* alpha-germanium monoselenide: DFT (r2SCAN) bulk elastic modulus 23 GPa; vs experiment: bulk modulus 37.9 GPa
* Gd3InO6 [R-3]: DFT (r2SCAN) bulk elastic modulus 147 GPa
* GeSi2 [I-4m2]: r²SCAN+rVV10 bulk elastic modulus 91 GPa
* orthorhombic CuPS [Pnma, No. 62]: DFT (r2SCAN) bulk elastic modulus 88 GPa
* tetragonal LaAg₈Zn₄ [I4/mmm, No. 139]: DFT (r2SCAN) bulk elastic modulus 94 GPa
* cubic RuPtIn₂ [Fm3̄m, No. 225]: r²SCAN+rVV10 bulk elastic modulus 175 GPa
* monoclinic Cu₂CdGeSe₃S [Cm, No. 8]: DFT (r2SCAN) bulk elastic modulus 67 GPa
* rhombohedral Bi₂SnS₄ [R3̄m, No. 166]: DFT (r2SCAN) bulk elastic modulus 26 GPa
* rhombohedral CrIrF₆ [R3̄, No. 148]: r²SCAN+U bulk elastic modulus 55 GPa
* AgCd4P11 [F-43m]: r²SCAN+rVV10 bulk elastic modulus 61 GPa
* tetragonal Ti₃N₅ [I4/m, No. 87]: DFT (r2SCAN) bulk elastic modulus 168 GPa
* WRe2Te4 [P-1]: r²SCAN+rVV10 bulk elastic modulus 52 GPa
* orthorhombic CsRbMgCd₂Te₄ [P2₁2₁2₁, No. 19]: r²SCAN+rVV10 bulk elastic modulus 15 GPa
* monoclinic Bi₂ThO₄F₂ [C2/c, No. 15]: DFT (r2SCAN) bulk elastic modulus 26 GPa
* monoclinic Ge₉O₃N₁₀ [P2₁/m, No. 11]: DFT (r2SCAN) bulk elastic modulus 104 GPa
* rhombohedral Cd₂Hf₇O₁₆ [R3̄, No. 148]: DFT (r2SCAN) bulk elastic modulus 197 GPa